First-principles data

Co2Fe3 (C2/m), +1.2% biaxial strain in the (001) plane; PBEsol (remark: without LO-TO splitting); maximum zone-center phonon frequency (no LO-TO splitting): 292 cm-1
MgZn2SeTe2 (P3m1); PET-OMAD-S (machine-learned potential) (remark: without LO-TO splitting); maximum zone-center phonon frequency (no LO-TO splitting): 303 cm-1
Ag2 Au4 Cd1 Zn1 (I4/mmm), +3% [110] uniaxial strain; PET-MAD-S 1.6 (machine-learned potential) (remark: without LO-TO splitting); maximum zone-center phonon frequency (no LO-TO splitting): 155 cm-1
hafnium ditelluride (HfTe₂) (P6₃mc), external pressure of 4.5 GPa; r2SCAN+D3(BJ) (remark: without LO-TO splitting); maximum zone-center phonon frequency (no LO-TO splitting): 203 cm-1
Ti3VC2N2 (P4mm); PET-OMAD-S (machine-learned potential) (remark: without LO-TO splitting); maximum zone-center phonon frequency (no LO-TO splitting): 707 cm-1
Cl2 Na1 (I4/mmm); r2SCAN (remark: without LO-TO splitting); maximum zone-center phonon frequency (no LO-TO splitting): 468 cm-1
Al3P2As (I-4m2), +1% biaxial strain in the (001) plane; PBEsol (remark: without LO-TO splitting); maximum zone-center phonon frequency (no LO-TO splitting): 429 cm-1
O7 Si2 Sr1 Ti1 (Cmcm); PBEsol (remark: without LO-TO splitting); maximum zone-center phonon frequency (no LO-TO splitting): 1225 cm-1
Mg1 O6 Sn1 Y2 (R3̄); r2SCAN+D3(BJ) (remark: without LO-TO splitting); maximum zone-center phonon frequency (no LO-TO splitting): 687 cm-1
C1 Ga1 Sc2 Zr1 (P4/mmm); MACE-MPA-0 (machine-learned potential) (remark: without LO-TO splitting); maximum zone-center phonon frequency (no LO-TO splitting): 431 cm-1
Ga1 N4 Sc3 (I4/mmm), external pressure of 2.5 GPa; r2SCAN (remark: without LO-TO splitting); maximum zone-center phonon frequency (no LO-TO splitting): 582 cm-1
Mg1 N1 Sc1 Ti2 (P4/mmm); PBEsol (remark: without LO-TO splitting); maximum zone-center phonon frequency (no LO-TO splitting): 571 cm-1
Br8 Ca1 Sr3 (I4/mmm), -1.5% [001] uniaxial strain; HSE06 (remark: without LO-TO splitting); maximum zone-center phonon frequency (no LO-TO splitting): 152 cm-1
Cd2 Mg1 O3 (P3̄m1), +1.5% isotropic strain within the (0001) plane; r2SCAN (remark: without LO-TO splitting); maximum zone-center phonon frequency (no LO-TO splitting): 508 cm-1
Al1 Mo1 Ni2 (P4/mmm), shear strain of +1.5% between the [110] and [001] directions; PET-OMat-S (machine-learned potential) (remark: without LO-TO splitting); maximum zone-center phonon frequency (no LO-TO splitting): 325 cm-1
In3 Pb1 (Pm3̄m); BEEF-vdW (remark: without LO-TO splitting); maximum zone-center phonon frequency (no LO-TO splitting): 88 cm-1
In2PdNi (P4/mmm); PBEsol (remark: without LO-TO splitting); maximum zone-center phonon frequency (no LO-TO splitting): 194 cm-1
CdHfN2 (I41/amd); r2SCAN (remark: without LO-TO splitting); maximum zone-center phonon frequency (no LO-TO splitting): 529 cm-1
Cd1 Ge1 K2 O4 (I4̄); r2SCAN+D3(BJ) (remark: without LO-TO splitting); maximum zone-center phonon frequency (no LO-TO splitting): 755 cm-1
CdGa2Se4 (P-42m); PBEsol (remark: without LO-TO splitting); maximum zone-center phonon frequency (no LO-TO splitting): 264 cm-1; vs lab value: CdGa2Se4 (I-4): highest zone-centre phonon 257 cm⁻¹ (single crystal, room-temperature Raman)
CuAlS2 (P-4m2); r2SCAN (remark: without LO-TO splitting); maximum zone-center phonon frequency (no LO-TO splitting): 458 cm-1; vs lab value: CuAlS2 (I-42d): highest zone-centre phonon 446 cm⁻¹ (single crystal, 300 K, Raman scattering)
ruthenium tetroxide (RuO₄) (I4̄2m), external pressure of 3 GPa; HSE06+D3 (remark: without LO-TO splitting); maximum zone-center phonon frequency (no LO-TO splitting): 1013 cm-1
Au2 Cu1 Fr1 Se2 (C2/m); r2SCAN (remark: without LO-TO splitting); maximum zone-center phonon frequency (no LO-TO splitting): 301 cm-1
Al2SnO5 (Cmcm); PET-MAD-S 1.6+D3(BJ) (machine-learned potential) (remark: without LO-TO splitting); maximum zone-center phonon frequency (no LO-TO splitting): 881 cm-1
Ge2 La2 Ta1 Zr1 (Immm); PET-OMat-S (machine-learned potential) (remark: without LO-TO splitting); maximum zone-center phonon frequency (no LO-TO splitting): 194 cm-1
Cs1 Nb1 Rb2 Se3 Te1 (Cm), +3% uniaxial deformation along [010], cell otherwise fixed; PBEsol (remark: without LO-TO splitting); maximum zone-center phonon frequency (no LO-TO splitting): 316 cm-1
full-Heusler VRu₂Ga; LDA (remark: without LO-TO splitting); maximum zone-center phonon frequency (no LO-TO splitting): 254 cm-1
Ba2ZnF6 (P-3m1), -0.75% uniaxial strain along [0001]; r2SCAN (remark: without LO-TO splitting); maximum zone-center phonon frequency (no LO-TO splitting): 452 cm-1
In3 Zr1 (I4/mmm), +1.2% isotropic strain within the (001) plane; PET-MAD-S 1.6 (machine-learned potential) (remark: without LO-TO splitting); maximum zone-center phonon frequency (no LO-TO splitting): 175 cm-1
hexagonal close-packed palladium; r2SCAN (remark: without LO-TO splitting); maximum zone-center phonon frequency (no LO-TO splitting): 213 cm-1
B1 In2 P3 (I4̄m2), +1.5% [001] uniaxial strain; r2SCAN (remark: without LO-TO splitting); maximum zone-center phonon frequency (no LO-TO splitting): 612 cm-1
Cu3PS4 (P-43m), on the lattice of Cu3PSe4; PET-MAD-S 1.6 (machine-learned potential) (remark: without LO-TO splitting); maximum zone-center phonon frequency (no LO-TO splitting): 371 cm-1; vs lab value: unstrained Cu3PS4 (Pmn21): highest zone-centre phonon 539 cm⁻¹ (298 K, A' mode, IR and Raman)